Simulation summary

We ran GLLB-SC on HfZrPtS₆ (P3m1) and found that its hole effective mass m_h* harmonically averaged over directions is 1.390 mₑ.
We ran mBJ on antifluorite potassium oxide and found that its calculated band-gap energy is 4.82 eV.
When Hf₂TiS₆ (P3̄m1) (-1% biaxial strain in the (0001) plane) is calculated with HSE06+D3, the average volume per atom is 21.3 Å³/atom.
We ran HSE06 on Rb2KNaAu4Se2S2 (Imm2) and found that its average volume per atom is 31.3 Å³/atom.
We ran HSE06 on InAl3PSb3 (Pmm2) and found that its formation energy from the elements is -0.31 eV atom⁻¹.
We ran HSE06 on ordered Sc₀.₅Al₀.₅N (R3m) (+3% biaxial strain in the (0001) plane, other dimensions held) and found that its calculated band-gap energy is 4.12 eV.
When CdZn₃Hg₂S₅Se (Cm) is calculated with r2SCAN, the formation energy from the elements is -0.68 eV atom⁻¹.
We ran WC on SrPb₅Te₆ (C2/m) and found that its calculated band-gap energy is 1.03 eV.
When Gd₃ScO (Pm3̄m) (+1.2% biaxial strain in the (001) plane) is calculated with PBEsol (remark: not the ground state), the density of states within about 0.2 eV of the Fermi energy is 1.053 states/eV per atom, the spin polarisation in the vicinity of the Fermi level is -28.90 %, the largest local spin magnetic moment μ_spin is 6.963 μ_B, the strain energy is 2.167 meV per atom and the direction-averaged in-plane stress σ_ip (positive for tension) is 1.222 GPa.
We ran r2SCAN on TiNbSi4 (F222) and found that its electrical resistivity at 300 K is 11.7 μΩ cm.
We ran r2SCAN on Sr2In2PAs (P-6m2) and found that its average volume per atom is 28.6 Å³/atom.
We ran r2SCAN+SOC on K₄AuICl₂ (P2/m) (remark: doubtful) and found that its hole effective mass m_h* harmonically averaged over directions is 1.493 mₑ.
When Nb₃WS₈ (R3m) is calculated with HSE06+D3(BJ), the average volume per atom is 17.6 Å³/atom.
We ran PBEsol on PbSn₄Te₅ (R3̄m) and found that its c44 is 49.08 GPa, its VRH Poisson's ratio is 0.241, its polycrystalline longitudinal sound velocity is 3.502 km/s, its shear sound speed (polycrystalline) is 2.045 km/s and its elastic Debye temperature θ_D is 213.7 K.
When MnFeAl2 (P4/mmm) is calculated with PBEsol, the magnetic moment per atom is 0.61 μB/atom. In the lab, MnFeAl2 (alloy, Pm-3m) shows a saturation moment per atom of 0.44 μB (2 K, SQUID).
We ran BLYP on LaAgAuSi2 (F222) and found that its average volume per atom is 21.2 Å³/atom.